With PBE, we obtain for O₅Pt₃SZn in Pm an enthalpy of mixing ΔH_mix from the Cmmm end members Pt₃ZnO₆ and Pt₃ZnS₆ of 27.84 meV atom⁻¹.
Calculations on the (010) surface of IrPdGe2 in Pmc21 (18.6 Å film) with PBEsol yield a WF of 4.46 eV.
Calculations on NbS₅Se₃W₃ in Cm with PET-OMAD-S (machine-learned potential) (remark: doubtful: it includes the strain energy of another functional's geometry) yield an E_form of -0.86 eV atom⁻¹.
With r2SCAN, we obtain for zirconium(IV) sulfide(001) in P2₁/c (6.2-Å-thick slab) an IP of 6.69 eV. When ZrS2 (P-3m1) is measured, the ionisation energy is 6.9 eV (single crystal, (001) face, photoemission threshold).